DFT results

[DFT-PBE] CuAu-ordered Ga0.5Al0.5As (#115): lattice constant a = 4.070 Å, lattice constant c = 5.742 Å
[AM05] Nb2W2S6TeSe (Pm) (remark: doubtful: it includes the strain energy of another functional's geometry): energy of mixing from NbWS3Te and NbWS3Se in the Pmm2 structure = 2.386 meV/atom
[PBE0@PBE] ordered ZrSn0.5Ge0.5O4 (#121): calculated band gap = 4.95 eV
[DFT-PBE] beta-SnF2 (remark: doubtful: it includes the strain energy of another functional's geometry): formation energy = -2.24 eV per atom; vs measured: SnF2 (C2/c): formation enthalpy -672.1 kJ/mol (at 298 K, by solution calorimetry)